At the DFT-PBEsol level, AuBr (Fm-3m) (remark: doubtful) shows a volume of 22.6 Å³/atom. As measured, AuBr (I41/amd) has a volume of 27.85 Å³/atom (diffraction).

According to GFN1-xTB (tight binding), monoclinic SnSi4C2Ge3 (Cm) (+2% uniaxial strain along [001]) has a volume of 17.9 Å³/atom.

At the MACE-MPA-0 (machine-learned potential) level, Cu6SeS5 (P3m1) (at 1.5 GPa) shows a volume of 17.3 Å³/atom.

At the DFT-PBEsol level, orthorhombic MoWNbSi6 (Fmm2) (-1.2% biaxial strain in the (001) plane) shows a volume of 13.4 Å³/atom.

At the Stillinger-Weber (force field) level, trigonal Zn5Hg3Se8 (P3m1) shows a volume of 24.6 Å³/atom.

According to optB88-vdW, monoclinic ZnHgPb6S8 (P2/m) has a volume of 27.0 Å³/atom.

According to PET-OMat-S (machine-learned potential), trigonal Cs2HfF6 (cesium hexafluorohafnate) (P-3m1) has a volume of 20.8 Å³/atom. Experiment gives it a volume of 19.65 Å³/atom (diffraction).

According to DFT-PBE, Sn2Ge3SiN8 (Pm) has a volume of 13.6 Å³/atom.